Simulation summary

With PBEsol, we obtain for Co₂NiSn₂ (R3m) a lowest optical phonon frequency at Γ (imaginary shown as negative) of 100.9 cm⁻¹.
With PBEsol, we obtain for luzonite-type In₀.₂₅Ga₀.₇₅N a volume per atom of 12.3 Å3/atom.
Calculations on Ga2AlAsSb2 (P3m1) (+2.25% uniaxial strain along [0001], other dimensions held) with LDA yield a D(E) averaged from about 0.2 eV below to about 0.2 eV above EF of 0.036 states/eV per atom, a strain energy of 4.811 meV atom⁻¹ and an applied uniaxial stress (σ > 0 for tension) of 2.626 GPa.
With HSE06, we obtain for AlSnTe₃ (P-31m) (+1% biaxial strain in the (0001) plane) a calculated Eg of 0.89 eV.
With optB86b-vdW, we obtain for Cl₅Cs₂FKPd (Cm) (remark: doubtful: it includes the strain energy of another functional's geometry) an E_f of -1.71 eV atom⁻¹.
With HSE06, we obtain for CrNb₂Zn (P4/mmm) an E_f of 0.20 eV atom⁻¹.
With SevenNet-l3i5 (machine-learned potential), we obtain for CGe (P4₂/mnm) a volume per atom of 12.7 Å3/atom.
Calculations on Au₃RbTe₂ (P-3m1) with WC yield a me* of 0.52 m_0.
With HISS, we obtain for CdRhRuSn (F-43m) (on the lattice of RuRhZnSn) a calculated Eg of 0.00 eV.
With HSE06, we obtain for CaMg₆Y (P4/mmm) a D(E) averaged from about 0.2 eV below to about 0.2 eV above EF of 0.564 states/eV per atom.
With r2SCAN, we obtain for CuHfNiSi₂ (I-4m2) a volume per atom of 13.6 Å3/atom.
Calculations on MoNbSeTe₃ (P3m1) with sX-LDA yield a calculated Eg of 0.00 eV.
With r2SCAN, we obtain for AgAu (P-6m2) a volume per atom of 17.5 Å3/atom.
Calculations on AuGaLiSc (F-43m) with LDA yield a calculated Eg of 0.55 eV.
With PET-MAD-S 1.6 (machine-learned potential), we obtain for wurtzite GaN (+2% biaxial strain in the (10-10) plane) (remark: without LO-TO splitting) a maximum zone-center phonon frequency (no LO-TO splitting) of 647 cm⁻¹. When unstrained GaN (P63mc) is measured, the highest zone-centre phonon is 692 cm⁻¹ (300 K, inelastic x-ray scattering).
With HSE06, we obtain for AlCrFeRe (Pmmm) a volume per atom of 12.4 Å3/atom.
With PET-MAD-S 1.6 (machine-learned potential), we obtain for Cd₂HgSSe₂ (Cmc2₁) a G_VRH of 14.39 GPa, an E_VRH of 39.42 GPa, a Poisson's ratio (Voigt–Reuss–Hill average) of 0.370, a longitudinal acoustic velocity (polycrystalline average) of 3.381 km s⁻¹, a transverse elastic wave velocity in the polycrystal of 1.536 km s⁻¹ and a Debye temperature from elastic constants of 169.9 K.
Calculations on IrNiPdTa (I-4m2) with MACE-MPA-0 (machine-learned potential) yield a G_VRH of 101.6 GPa, an E_VRH of 267.0 GPa, an elastic stiffness constant C11 of 331.5 GPa, an elastic stiffness constant C12 of 200.2 GPa, an elastic stiffness constant C13 of 189.3 GPa and an elastic stiffness constant C33 of 327.9 GPa.
With TASK, we obtain for GaAl2P2Sb (I-4m2) a calculated min. direct gap of 1.740 eV.
With PET-MAD-S 1.6 (machine-learned potential), we obtain for AuSnSrZn₂ (Imm2) a volume per atom of 22.4 Å3/atom.
With SevenNet-0 (machine-learned potential), we obtain for Mg2CdZnSe4 (P-42m) an elastic stiffness constant C44 of 24.34 GPa, a Poisson's ratio (Voigt–Reuss–Hill average) of 0.342, a longitudinal acoustic velocity (polycrystalline average) of 4.082 km s⁻¹, a transverse elastic wave velocity in the polycrystal of 2.001 km s⁻¹ and a Debye temperature from elastic constants of 223.6 K.
Calculations on W3Ag (Immm) with PET-OMat-S (machine-learned potential) yield an E_f of 0.56 eV atom⁻¹.
Calculations on GeMgO₆Sc₂ (P-3m1) (+0.8% biaxial strain in the (0001) plane) with LDA yield a volume per atom of 11.4 Å3/atom.
Calculations on AgBaCuZn (R3m) with PBEsol+SOC (remark: doubtful) yield an average vF of 5.493 10⁵ m/s.